When MnCr2S4 (Fd-3m) is measured, the saturation moment per atom is 0.171 μB (spinel, 1.5 K, extrapolated to zero field, magnetization). At the rev-vdW-DF2 level, spinel MnCr2S4 shows a magnetization M of 0.14 Bohr magnetons per atom.

When CaCO3 (R-3c) is measured, the electronic permittivity is 2.17 (along c, infrared reflectance). At the PBE level, calcite CaCO3 (R-3c) shows an ε_∞ of 2.72.

At the r2SCANh level, MnGeP2 chalcopyrite (on the r2SCAN structure) shows a calculated min. direct gap of 2.21 eV.

In the lab, ZnSe (F-43m) shows a zone-centre TO phonon of 205 cm⁻¹ (single crystal, 298 K, approximate, undoped, Raman spectroscopy). At the vdW-DF2 level, zinc blende ZnSe (F-43m) shows a zone-centre transverse optical phonon frequency of 175 cm-1.